Simulation summary

At the DFT-r2SCAN level, Ca4N2Se (Cmcm) (at 20 GPa) shows a V/N of 16.3 Å³ per atom.
According to DFT-r2SCAN, IrV5 (Cmmm) (at 6 GPa) has a V/N of 13.0 Å³ per atom.
According to DFT-r2SCAN, Ba3NiNb2O9 (P-3m1) (-2.25% uniaxial strain along [11-20]) has a V/N of 13.4 Å³ per atom.
According to SevenNet-l3i5 (machine-learned potential), Al3GeSc2Si (P-1) (P-1 order with 100% unlike pairs) has a V/N of 17.6 Å³ per atom.
At the DFT-PBEsol level, Co5Zr (P6/mmm) shows a V/N of 12.4 Å³ per atom.
At the DFT-PBEsol level, Mg6S2SeTe3 (P3m1) shows a V/N of 28.2 Å³ per atom.
According to SOGGA11, CHfSiW (R3m) has a V/N of 14.7 Å³ per atom.
According to MS-PBEl, MoGe2 (P6222) has a V/N of 15.0 Å³ per atom. Experimentally, MoGe2 (Pnma) has a volume of 15.65 Å³/atom (diffraction).
According to DFT-r2SCAN, Hf4N4Zr (I4/m) (-0.5% biaxial strain in the (001) plane) has a V/N of 12.9 Å³ per atom.
At the DFT-PBEsol level, Al3AuO6 (P-1) shows a V/N of 10.1 Å³ per atom.
According to MACE-MPA-0+D3(BJ) (machine-learned potential), AsO6PY2 (R3m) has a V/N of 17.3 Å³ per atom.
According to DFT (LDA), CoTi2 (I4/mcm) has a V/N of 13.9 Å³ per atom. Experiment gives CoTi2 (Fd-3m) a volume of 12.70 Å³/atom (diffraction).
According to GFN1-xTB (tight binding), CSi7 (P-4m2) has a V/N of 18.8 Å³ per atom.
According to DFT-r2SCAN, AlGa2N3 (F222) has a V/N of 11.1 Å³ per atom.
According to DFT-r2SCAN, NiRu2 (Cmcm) has a V/N of 12.6 Å³ per atom.
According to PET-OMat-S (machine-learned potential), ordered Sc0.5In0.25Ga0.25N (Amm2) has a V/N of 14.3 Å³ per atom.
According to DFT-PBEsol, Al3Mo4Nb (P4/mmm) has a V/N of 15.5 Å³ per atom.
At the DFT-r2SCAN level, Cd6S3Te4Zn (R3m) shows a V/N of 29.9 Å³ per atom.
According to Stillinger-Weber (force field), ordered CdSe0.25Te0.75 (P3m1) has a V/N of 32.3 Å³ per atom.
According to DFT-PBEsol, Bi2CuFS3 (P21/m) (+1% uniaxial strain along [010]) (remark: doubtful: the cells may differ in a second way, such as a distortion that only some of them made, so their differences needn't come from the stated change) has a V/N of 20.0 Å³ per atom.
According to DFT-HSE06, AgAu (R-3m) has a V/N of 17.6 Å³ per atom.
According to DFT-PBEsol, GaPt6Ta (Cmmm) has a V/N of 15.1 Å³ per atom.
According to DFT-r2SCAN, InSbCl6 (C2/m) has a V/N of 29.4 Å³ per atom.
At the PET-OMat-S (machine-learned potential) level, TaTi5 (Amm2) shows a V/N of 17.5 Å³ per atom.
At the DFT-PBEsol level, ordered GaP0.5Sb0.5 (Pmc21) shows a V/N of 24.0 Å³ per atom.
At the SevenNet-l3i5 (machine-learned potential) level, Pd7Zr (Fm-3m) (at 3 GPa) shows a V/N of 15.7 Å³ per atom.
According to DFT-HSE06, NbO6Pb2Y (C2/m) (+0.8% biaxial strain in the (001) plane) has a V/N of 14.4 Å³ per atom.
According to DFT-r2SCAN, In4CuO7 (C2/m) (at 4 GPa) has a V/N of 12.9 Å³ per atom.
According to DFT-r2SCAN, B2C2La3N2 (C2/m) (+0.5% biaxial strain in the (100) plane) has a V/N of 16.0 Å³ per atom.
At the DFT-PBEsol level, Al5Ga3N7Sb (P3m1) shows a V/N of 12.7 Å³ per atom.
At the DFT-PBEsol level, A15 V3Au (Pm-3n) (-0.75% biaxial strain in the (111) plane) shows a V/N of 13.8 Å³ per atom. Measurements on unstrained V3Au (Pm-3m) find a volume of 15.57 Å³/atom (diffraction).
According to DFT-r2SCAN, BLiSe2 (I-42d) (-1.5% uniaxial strain along [001]) has a V/N of 17.7 Å³ per atom.